rutile-type WO2, -2.4% equibiaxial strain in (001) by PET-OMAD-S (machine-learned potential) -> volume 10.7 Å³/atom; vs observed: unstrained WO2 (P21/c): volume = 11.09 Å³/atom (diffraction)
VReS3Se in P3m1, on the lattice of MoReS3Se by DFT-LDA -> density of states within about 0.2 eV of the Fermi level 0.992 states/eV per atom, largest spin moment on one atom 0.000 μB
RhCu in P-6m2, no. 187 by DFT-LDA -> formation energy 0.12 eV/atom
Ag3Sn in Pm-3m, no. 221 by GGA-PBE -> density of states within about 0.2 eV of the Fermi level 0.312 states/eV per atom, mean Fermi velocity 11.37 10⁵ m/s, shear modulus (Hill average) 20.43 GPa, Young's modulus (Hill average) 56.44 GPa, elastic constant C11 98.96 GPa, elastic constant C12 69.21 GPa; vs observed: Ag3Sn (Pmmn): Young's modulus = 78.9 GPa (nanoindentation)
In2AlGaN4 in Cm, -1% biaxial strain in the (100) plane by PET-OMat-S (machine-learned potential) -> energy relative to the unstrained cell 2.635 meV/atom, mean in-plane stress, positive in tension -3.175 GPa
K6TaNbO16 in C2, no. 5 by HSE06@PBE -> calculated band gap 5.21 eV
TiSSe in P3m1, no. 156 by optB88-vdW -> formation energy -1.35 eV/atom
cubic Cs2AgInCl6, -1% uniaxial strain parallel to [111] by mBJ -> mean electron effective mass 0.40 m_e
L10 PtMn by r²SCAN -> formation energy -0.75 eV/atom
Cs2MnV4O13 in I4mm, no. 107 by r²SCAN -> largest spin moment on one atom 2.450 μB
ordered GeS0.25Te0.75 in Pm, no. 6, +2.25% equibiaxial strain in (001) by DFT-LDA -> calculated band gap 0.41 eV
CaTiB4C4 in P4/m, no. 83, -2% equibiaxial strain in (001) by LAK -> density of states within about 0.2 eV of the Fermi level 0.129 states/eV per atom
ordered AlSe0.75S0.25 in P3m1, no. 156, fixed Ga4Se3S cell by B3LYP -> calculated band gap 2.37 eV
PbAl2TiO6 in P4/mmm, no. 123, under 10 GPa pressure by GGA-PBE (remark: doubtful) -> mean electron effective mass 1.14 m_e
ordered Ge0.9Si0.1 in R3m, no. 160, -1.5% biaxial strain in (0001), no Poisson relaxation by GFN1-xTB (tight binding) (remark: doubtful: the gap is so narrow that the bands may be crossed or inverted) -> calculated smallest direct gap 0.178 eV
ordered Hf0.5Ti0.5Se2 in P-4m2, no. 115 by r²SCAN -> density 6.627 g/cm³, mean distance to the nearest neighbour 2.604 Å, lattice constant a 4.526 Å, lattice constant c 6.634 Å, mean distance from the Se site to its first shell of neighbours 3.017 Å